Computed values

[PET-OMat-S (machine-learned potential)] V₄Ni (space group #12), biaxial ε∥ = -1.5%, (001) plane: V/N = 13 Å³ per atom
[vdW-DF3-opt1] MgHg₃SeTe₃ (space group #160): V/N = 33 Å³ per atom
[r2SCAN-L] IrPt (space group #51): V/N = 15 Å³ per atom
[AFQMC] zincblende cadmium sulfide (space group #216): V/N = 25 Å³ per atom; vs experimental value: volume = 24.81 Å³/atom (diffraction)
[PET-OMat-S (machine-learned potential)] TaCr2 (space group Fd-3m), +2.25% biaxial strain in the (111) plane: V/N = 14 Å³ per atom; vs experimental value: unstrained TaCr2 (P63/mmc): volume = 14.11 Å³/atom (diffraction)
[r²SCAN] NaCaLaCl6 (space group P3): V/N = 24 Å³ per atom
[GGA-PBEsol] LiZnP (lithium zinc phosphide) (space group #216), pressure: 3 GPa: V/N = 15 Å³ per atom; vs experimental value: LiZnP (F-43m) at ambient pressure: volume = 16.08 Å³/atom (diffraction)
[PET-OMat-S (machine-learned potential)] Sc₂SeS (space group #166): V/N = 19 Å³ per atom
[GGA-PBEsol] Hf₃Te₂Se (space group #155): V/N = 21 Å³ per atom
[PET-OMat-S+D3(BJ) (machine-learned potential)] Cs3Rb5Te4 (space group Pm): V/N = 47 Å³ per atom
[GGA-PBEsol] Mg₂SeTe (space group #166), pressure: 4 GPa: V/N = 22 Å³ per atom
[mBEEF] TaIr5 (space group Cmmm), +0.75% biaxial strain in the (001) plane: V/N = 14 Å³ per atom
[HSE] BaLa2Ni (space group R3m): V/N = 39 Å³ per atom
[r2SCAN+SOC] Ba2AgCu2 (space group R-3m): V/N = 33 Å³ per atom
[HISS] IrGe (space group Pnma): V/N = 15 Å³ per atom; vs experimental value: volume = 15.37 Å³/atom (diffraction)
[HSE] ThTeF₂ (space group #59), under uniaxial strain of -0.8% in the [001] direction: V/N = 19 Å³ per atom
[mBEEF] VCrIr3Ni3 (space group P-6m2): V/N = 12 Å³ per atom
[HSE12s] RbAuTe (space group #194): V/N = 34 Å³ per atom; vs experimental value: volume = 32.81 Å³/atom (diffraction)
[r²SCAN] MnPd₂Ga (space group #225): V/N = 15 Å³ per atom
[TM] SrCaNI (space group P-3m1): V/N = 25 Å³ per atom
[GGA-PBEsol] Be3Zn3S5Se (space group P3m1): V/N = 17 Å³ per atom
[r²SCAN] Li₄SSe (space group #123): V/N = 16 Å³ per atom
[r²SCAN] Sr₃PbSe₄ (space group #123): V/N = 31 Å³ per atom
[PET-OMAD-S (machine-learned potential)] Sc₃As₂S (space group #71): V/N = 19 Å³ per atom
[r2SCAN-L] Ta₂CrIr (space group #123): V/N = 16 Å³ per atom
[SevenNet-0 (machine-learned potential)] TiNbAl₆ (space group #123): V/N = 16 Å³ per atom
[mBEEF] Pt3Cu2 (space group R-3m), at 16 GPa: V/N = 13 Å³ per atom
[r²SCAN] chalcopyrite-type zinc germanium phosphide: V/N = 20 Å³ per atom; vs experimental value: volume = 20.05 Å³/atom (diffraction)
[MACE-MPA-0 (machine-learned potential)] CoB (cobalt monoboride) (space group #62), biaxial ε∥ = -0.8%, (001) plane: V/N = 8 Å³ per atom; vs experimental value: unstrained CoB (Pnma): volume = 7.86 Å³/atom (diffraction)
[MS-PBEl] Nb₂Ag (space group #129): V/N = 18 Å³ per atom
[rigid-ion Morse (force field)] rutile tin dioxide, biaxial ε∥ = -2%, (110) plane: V/N = 12 Å³ per atom; vs experimental value: unstrained SnO2 (P42/mnm): volume = 11.92 Å³/atom (diffraction)
[GGA-PBEsol] CsCaAt₃ (space group #194): V/N = 48 Å³ per atom